Simulation summary

monoclinic ScGaAl2N4 (space group Pm, #6) by r²SCAN → volume 12 Å³/atom
tetragonal GeSi5N8 (space group I-4, #82), pressurized to 4 GPa by PBEsol → calculated smallest direct gap 3.861 eV
CsCl-type AgMg by PBE → density 5.926 g/cm³, mean distance to the nearest neighbour 2.887 Å, lattice constant a 3.333 Å, mean distance from the Mg site to its 8 nearest neighbours 2.887 Å; vs measured: density 6.089 g/cm³ (beta', single crystal, 150 K), a = 3.28 Å (diffraction)
cubic MgZnPt6O8 (space group Pm-3, #200) by TPSS (remark: doubtful) → density of states within about 0.4 eV of the Fermi level 0.300 states/eV per atom
cubic Hg2O (mercury(I) oxide) (space group Pn-3m, #224) by AM05 (remark: doubtful) → density of states within about 0.2 eV of the Fermi level 0.334 states/eV per atom
HfS3 (hafnium trisulfide), sheet by PBEsol → mean electron effective mass 0.40 m_e
tetragonal BaSrTi2O6 (BST50) (space group P4/mmm, #123) by PBE → density 5.457 g/cm³, mean distance to the nearest neighbour 2.146 Å, lattice constant a 3.988 Å, lattice constant c 7.972 Å, mean distance from the Ti site to its 6 nearest neighbours 1.994 Å
BiI3-type ferric chloride by r²SCAN+rVV10 (remark: doubtful) → hole mass (harmonic mean over directions) 2.216 m_e
monoclinic Ge4SSe2Te (space group Pm, #6), -1% equibiaxial strain in (001) by rev-vdW-DF2 → volume 24 Å³/atom
hexagonal MgS (magnesium sulfide) (space group P6_3mc, #186), -2% equibiaxial strain in (0001) by PBEsol → lowest optical phonon at the zone centre (negative if imaginary) 31.22 cm⁻¹, mean electronic relative permittivity 4.158, long-wavelength refractive index (mean over directions) 2.039, birefringence (extraordinary less ordinary index) 0.013; vs measured: unstrained MgS (Fm-3m): refractive index 2.271 (at 589 nm, 298 K); unstrained MgS (rock salt, Fm-3m): electronic permittivity 5.1
tetragonal Pb2FeTaO6 (lead iron tantalate) (space group P4/mmm, #123) by WC (remark: not the ground state) → calculated band gap 0.0 eV
cubic Ba2CaIrO6 (space group Fm-3m, #225), +0.8% uniaxial deformation along [001] by r²SCAN (remark: not the ground state) → net magnetic moment 0.0 μB/atom
orthorhombic MnFe2Pt (space group Pmm2, #25), +3% (100) biaxial strain, out-of-plane dimension fixed by r²SCAN → calculated band gap 0.0 eV
GeAs2S2Te2 (space group Imm2) by PBE → volume 26 Å³/atom
rhombohedral IrCu (space group R-3m, #166), in the unit cell of CoCu by PBEsol → mean distance to the nearest neighbour 2.461 Å, mean distance from the Ir site to its 12 nearest neighbours 2.487 Å
ZrTa2WC4 (space group Cmmm), +2% biaxial strain in the (010) plane by WC → density of states within about 0.2 eV of the Fermi level 0.315 states/eV per atom, energy relative to the unstrained cell 21.56 meV/atom, mean in-plane stress, positive in tension 14.76 GPa